{"compound": "trigonal InSc3LaN5", "space_group": "P3", "method": "r2SCAN", "volume [Å³/atom]": 13.8}
{"compound": "orthorhombic Mo3Y2N6", "space_group": "Pbcn", "method": "r2SCAN", "volume [Å³/atom]": 11.8}
{"compound": "monoclinic LuSbO4", "space_group": "C2/m", "system": "spin polarisation off", "method": "r2SCAN", "volume [Å³/atom]": 12.5}
{"compound": "orthorhombic Fe2Ba3B4C4AsP", "space_group": "Aea2", "method": "r2SCAN", "volume [Å³/atom]": 15.5}
{"compound": "Y4Rh7Ge6", "space_group": "Im-3m", "method": "r2SCAN", "volume [Å³/atom]": 17.2}
{"compound": "CaPt2Si", "space_group": "Cmcm", "method": "r2SCAN", "volume [Å³/atom]": 17.8}
{"compound": "orthorhombic GaZn3N3", "space_group": "Pca21", "method": "r2SCAN", "volume [Å³/atom]": 12.5}
{"compound": "Ni3TeO6", "space_group": "Pnnm", "observed": "Ni3TeO6 (R3): volume = 10.34 Å³/atom (diffraction)", "method": "r2SCAN+U", "volume [Å³/atom]": 10.8}
{"compound": "tetragonal CoFeMn2", "space_group": "P4mm", "method": "r2SCAN", "volume [Å³/atom]": 12.3}
{"compound": "orthorhombic Ru4SrSi2", "space_group": "Cmmm", "method": "r2SCAN", "volume [Å³/atom]": 16.3}
{"compound": "cubic ordered Mg0.25Zn0.75S", "space_group": "P-43m", "method": "r2SCAN", "volume [Å³/atom]": 20.3}
{"compound": "CaMo6S8", "space_group": "R-3", "method": "r2SCAN", "volume [Å³/atom]": 18.7}